Computed values

With DFT-PBEsol, we obtain for In substituting for Ca (site 2 of 3) in SrCa3Hf4O12 (Pm) (1 in 6) a theoretical largest spacing between adjacent energy levels near the Fermi level of 2.245 eV and a theoretical HOMO-LUMO gap of 0.251 eV.
Calculations on P substituting for O (site 2 of 2) in K3YB2O6 (Pnnm) (1 in 24) with DD-RSH-CAM (remark: doubtful) yield a theoretical largest spacing between adjacent energy levels near the Fermi level of 4.217 eV.
With B3PW91, we obtain for S substituting for O (site 1 of 4) in PbB4O7 (Pmn21) (1 in 28) a theoretical largest spacing between adjacent energy levels near the Fermi level of 5.082 eV and a theoretical HOMO-LUMO gap of 5.082 eV.
Calculations on a substitutional Sn impurity at the Ga site (SnGa) (site 1 of 2) in AgAuGa2Se4 (#82) (1 in every 10 substituted) with DFT-HSE06 yield a theoretical largest spacing between adjacent energy levels near the Fermi level of 0.458 eV and a theoretical HOMO-LUMO gap of 0.000 eV.
With DFT-HSE06, we obtain for a neutral F vacancy in SrVZnF6 (P312) (27-atom cell) a theoretical largest spacing between adjacent energy levels near the Fermi level of 2.920 eV, a net μ_spin per cell of 8 Bohr magnetons and a highest spin magnetic moment among all atomic sites of 2.298 Bohr magnetons.
With B3PW91, we obtain for a neutral Al monovacancy (VAl) in NaAlP2S6 (#43) (supercell of 40 atoms) a theoretical largest spacing between adjacent energy levels near the Fermi level of 1.853 eV, a theoretical HOMO-LUMO gap of 1.292 eV, a net μ_spin per cell of 1 Bohr magnetons and a highest spin magnetic moment among all atomic sites of 0.202 Bohr magnetons.
With rev-vdW-DF2, we obtain for 21R-SiC (R3m) a theoretical largest spacing between adjacent energy levels near the Fermi level of 1.885 eV and a theoretical HOMO-LUMO gap of 1.885 eV. Experimentally, SiC (R3m) has a band gap of 2.86 eV (21R, 4.2 K, indirect, exciton gap (exciton binding energy not added)).
With DFT-PBEsol, we obtain for Pd substituting for Ti (site 1 of 2) in La4Ti3O12 (R-3) (1 in 6) a theoretical largest spacing between adjacent energy levels near the Fermi level of 2.038 eV and a theoretical HOMO-LUMO gap of 2.038 eV. As measured, La4Ti3O12 (R-3) has an optical gap of 3.9 eV (at an unstated temperature, from a diffuse-reflectance Tauc plot, on a powder).
Calculations on a substitutional I impurity at the S site (IS) (site 3 of 8) in Cd5Hg3S8 (#156) (1 in every 24 substituted) with DFT-HSE06 (remark: doubtful) yield a theoretical largest spacing between adjacent energy levels near the Fermi level of 0.565 eV.
With DFT-HSE06, we obtain for a substitutional C impurity at the P site (CP) (site 1 of 4) in Ga3Al2NP4 (#8) (1 in every 12 substituted) a theoretical largest spacing between adjacent energy levels near the Fermi level of 1.690 eV and a theoretical HOMO-LUMO gap of 0.000 eV.
With HSE12, we obtain for a substitutional S impurity at the P site (SP) in Ga3AlPAs3 (#156) (1 in every 4 substituted) (remark: doubtful) a theoretical largest spacing between adjacent energy levels near the Fermi level of 1.257 eV, a net μ_spin per cell of 0.000 Bohr magnetons and a highest spin magnetic moment among all atomic sites of 0.000 Bohr magnetons.
Calculations on a neutral Na-on-Ag antisite (NaAg) in NaAgF2 (#194) (supercell of 32 atoms) with DD-r2SCANH yield a theoretical largest spacing between adjacent energy levels near the Fermi level of 5.450 eV and a theoretical HOMO-LUMO gap of 5.450 eV.